[DFT (PBE)] rhombohedral La2FeAlO6 in R-3, +0.75% biaxial strain in the (0001) plane (remark: not the ground state): volume = 12 Å³/atom
[DFT (PBEsol)] W3Ag in P2/m: volume = 16 Å³/atom
[DFT (PBE)] hexagonal NbB2, +1% uniaxial strain along [1-100]: volume = 9 Å³/atom
[MACE-MPA-0 (machine-learned potential)] trigonal Ta3Nb3C4 in P3m1: volume = 13 Å³/atom
[DFT (PBEsol)] tetragonal MgZnTe2 in P-4m2: volume = 31 Å³/atom
[MS2] trigonal Si6GeSn5 in P3m1: volume = 26 Å³/atom
[DFT (PBE)] tetragonal CoRh in P4/mmm, at 6 GPa: volume = 12 Å³/atom
[DFT (PBE)] rhombohedral NaYF4 in R-3m: volume = 14 Å³/atom
[DFT (PBEsol)] trigonal CoCuAl2 in P3m1: volume = 13 Å³/atom
[PET-OMat-S (machine-learned potential)] tetragonal Sr2ZrSnO6 in I4/m, at 6 GPa: volume = 13 Å³/atom
[PET-OMat-S (machine-learned potential)] monoclinic Cd3Hg3S5Se in Cm: volume = 27 Å³/atom
[DFT (PBEsol)] ZrSiO4 in P21/c: volume = 10 Å³/atom; vs experiment: ZrSiO4 (I41/amd): volume 10.90 Å³/atom (diffraction)
[PET-OMat-S+D3(BJ) (machine-learned potential)] rhombohedral GeSi7C8 in R3m, -3% uniaxial strain along [0001]: volume = 10 Å³/atom
[PET-OMat-S (machine-learned potential)] monoclinic Ca2Ti2MnO8 in C2/m, -1% biaxial strain in the (001) plane: volume = 12 Å³/atom
[PET-OMat-S (machine-learned potential)] Bi2O2Se in I4/mmm, +0.75% uniaxial strain along [001]: volume = 19 Å³/atom; vs experiment: unstrained Bi2O2Se (I4/mmm): volume 18.49 Å³/atom (diffraction)
[PET-OMat-S (machine-learned potential)] monoclinic HfTiN2 in C2/m: volume = 11 Å³/atom